Simulation summary

At the r²SCAN level, AgBF4 (I-4) shows a total magnetic moment per atom of 0.0 μ_B/atom.
At the r²SCAN level, LaO(O2) (Cmcm) shows a shear modulus of elasticity of 38 GPa and a Young's modulus of 101 GPa.
Experimentally, MnNi3 (Pm-3m) has a volume of 11.60 Å³/atom (diffraction). According to r²SCAN, MnNi3 (P6_3/mmc, no. 194) has a volume per atom of 11 Å³ per atom.
According to r²SCAN, LaPd3Si (P4/nmm, no. 129) has a compression modulus of 126 GPa.
At the r²SCAN level, LaAuO2 (R-3m) shows a volume per atom of 19 Å³ per atom.
At the r²SCAN level, CaCoAlO4 (Pnma, no. 62) shows a compression modulus of 208 GPa.
At the HSE level, CsScF4 (Pmmn) shows a theoretical band-gap energy of 8.6 eV.
In experiments on Ce2O2S (P-3m1), the formation enthalpy is -430 kcal/mol (298 K). At the r2SCAN+rVV10 level, Ce2O2S (P-3m1, no. 164) shows a heat of formation of -3.4 eV atom⁻¹.